With LDA (VWN), we obtain for MnFe3 [#10] (sheared by +2.25% between the [001] and [010] axes) a total magnetic moment per atom of 1.69 μB/atom.
Calculations on lambda-MnO2 with PW91 yield a total magnetic moment per atom of 1.00 μB/atom.
Calculations on CdMnSe2 [R-3m] (+1.2% biaxial strain in the (0001) plane) with GGA-PBEsol yield a total magnetic moment per atom of 0.00 μB/atom.
With r²SCAN, we obtain for CdMnZnSe3 [Imm2] (remark: not the ground state) a total magnetic moment per atom of 0.83 μB/atom.
Calculations on TaMn6Al3As3 [#187] with DFT-LDA yield a total magnetic moment per atom of 0.80 μB/atom.
Calculations on a two-dimensional (2D) nanosheet of VWTe4 with WC yield a total magnetic moment per atom of 0.12 μB/atom.
With PBE+U, we obtain for SrMnSnO4 [#19] a total magnetic moment per atom of 0.00 μB/atom.
With GGA-PBE, we obtain for CoAg2Al3 [#156] a total magnetic moment per atom of 0.09 μB/atom.
Calculations on Co2BeGa [#225] (at the lattice parameters of Co2MnGa) with DFT-LDA yield a total magnetic moment per atom of 0.00 μB/atom.
With GGA-PBEsol, we obtain for KTiSSe [#25] a total magnetic moment per atom of 0.25 μB/atom.
Calculations on NiCo5Pd2 [#156] with WC yield a total magnetic moment per atom of 1.15 μB/atom.
Calculations on InGaCuO4 [#160] (+1% strain applied along the [0001] axis) with PW91 yield a total magnetic moment per atom of 0.14 μB/atom.
With GGA-PBEsol, we obtain for spinel-type Fe2AlO4 (biaxial ε_∥ = -1.5%, (111) plane) a total magnetic moment per atom of 1.29 μB/atom.
With GGA-PBEsol, we obtain for Fe12Pt3Pd [I4/mmm] (+1% uniaxial strain along [001]) a total magnetic moment per atom of 2.02 μB/atom.
With GGA-PBE, we obtain for Mn2PI [#166] (remark: not the ground state) a total magnetic moment per atom of 1.34 μB/atom.
With r²SCAN, we obtain for ordered Ni3Ga0.5Al0.5 [#123] (at 3 GPa) a total magnetic moment per atom of 0.22 μB/atom.
With GGA-PBE, we obtain for Co2Cu2Si [#37] a total magnetic moment per atom of 0.43 μB/atom.
Calculations on TaVN2 [#123] with r²SCAN yield a total magnetic moment per atom of 0.51 μB/atom.
Calculations on Co5PdO8 [#166] with r²SCAN yield a total magnetic moment per atom of 0.20 μB/atom.
Calculations on C15 YFe2 [Fd-3m] (-4.5% biaxial strain in the (111) plane) with GGA-PBE yield a total magnetic moment per atom of 0.98 μB/atom. In experiments on unstrained YFe2 (Fd-3m), the saturation moment per atom is 0.9333 μB.
With PBE+U, we obtain for ordered Rb0.5K0.5NiF3 [#123] a total magnetic moment per atom of 0.00 μB/atom.
Calculations on CoNi3 [#194] with DFT-LDA yield a total magnetic moment per atom of 0.88 μB/atom. Experiment gives CoNi3 (Fm-3m) a saturation moment per atom of 0.9 μB (extrapolated to 0 K and infinite field, magnetic induction).
Calculations on CrNb3S6 [#182] (FM state) with SCAN yield a total magnetic moment per atom of 0.30 μB/atom. As measured, CrNb3S6 (sqrt3 x sqrt3 Cr-intercalated 2H-NbS2, P6322) has a saturation moment per atom of 0.29 μB (4.2 K, M(H) magnetometry).
Calculations on V3Au2Zn [I-42d] with GGA-PBE yield a total magnetic moment per atom of 0.00 μB/atom.
With GGA-PBEsol, we obtain for VTaO4 [I-4m2] (-2% biaxial strain in the (110) plane) a total magnetic moment per atom of 0.32 μB/atom.
With vdW-DF-C09, we obtain for Ba2FeNbO6 [#123] a total magnetic moment per atom of 0.39 μB/atom.
Calculations on Fe5B2Si [I4/mcm] (-2.4% biaxial strain in the (001) plane) with DFT-LDA yield a total magnetic moment per atom of 0.99 μB/atom. Measurements on unstrained Fe5B2Si (tetragonal Cr5B3-type, I4/mcm) find a saturation moment per atom of 1.169 μB (powder, 10 K, M(H) magnetisation).
Calculations on Cs2Co3N2S [#191] with revPBE yield a total magnetic moment per atom of 0.80 μB/atom.
Calculations on CsIn2FeF10 [#51] with PBE+U yield a total magnetic moment per atom of 0.00 μB/atom.
With GGA-PBE, we obtain for FeCo9 [Amm2] (-3% uniaxial strain along [010]) a total magnetic moment per atom of 1.70 μB/atom.
Calculations on a sheet of CrCl3 with MS2 yield a total magnetic moment per atom of 0.75 μB/atom.
With r²SCAN, we obtain for Ba2YNi3O7 [#47] a total magnetic moment per atom of 0.38 μB/atom.